First-principles data

With HSE06@PBE, we obtain for Al₃AsSb₂ (P3m1, No. 156) (uniaxial ε_[0001] = +3%, ε_⊥ = 0) a calculated direct gap E_g,dir of 0.933 eV.
With LDA, we obtain for AgBr (F-43m) a calculated direct gap E_g,dir of 0.787 eV. In experiments on AgBr (phase not stated), the smallest direct gap is 4.44 eV (4.2 K, exciton peak plus binding energy, optical absorption).
With HSE06, we obtain for cubic barium chloride (external pressure of 4 GPa) a calculated direct gap E_g,dir of 6.968 eV.
Calculations on CaZn2As2 (P-3m1) (at 2 GPa) with HSE06@PBE yield a calculated direct gap E_g,dir of 1.300 eV.
With LDA, we obtain for B3 aluminum arsenide (external pressure of 6 GPa) a calculated direct gap E_g,dir of 2.335 eV. When AlAs (F-43m) at ambient pressure is measured, the smallest direct gap is 3.0 eV (approximate).
Calculations on alpha-germanium telluride (external pressure of 3 GPa) with B3PW91 yield a calculated direct gap E_g,dir of 1.186 eV.
Calculations on ScInGaN3 (P3m1) (+1.5% biaxial strain in the (0001) plane) with HSE06 yield a calculated direct gap E_g,dir of 2.881 eV.
Calculations on NaCl-type strontium sulfide (+1.5% (001) biaxial strain) with PBE+D3(BJ) yield a calculated direct gap E_g,dir of 2.975 eV. Experiment gives unstrained SrS (NaCl structure, Fm-3m) a smallest direct gap of 4.83 eV (2 K, at X).
Calculations on TlSe-type thallium indium disulfide (I4/mcm, No. 140) with LDA yield a calculated direct gap E_g,dir of 0.435 eV. In the lab, TlInS2 (monoclinic layered, C2/c) shows a smallest direct gap of 2.28 eV (300 K, optical measurements).
With PBE, we obtain for ZnS (F-43m) (on the lattice of ZnSe) a calculated direct gap E_g,dir of 1.321 eV. When ZnS (sphalerite, F-43m) is measured, the band gap is 3.8 eV (p-type).
With HSE06@PBE, we obtain for antifluorite rubidium monoxide a calculated direct gap E_g,dir of 3.649 eV.
Calculations on zinc blende gallium phosphide (F-43m, No. 216) (+1.2% (001) biaxial strain) with GW (G0W0@PBE) yield a calculated direct gap E_g,dir of 2.572 eV. In the lab, unstrained GaP (F-43m) shows a smallest direct gap of 2.78 eV (E0 end point of the alloy series).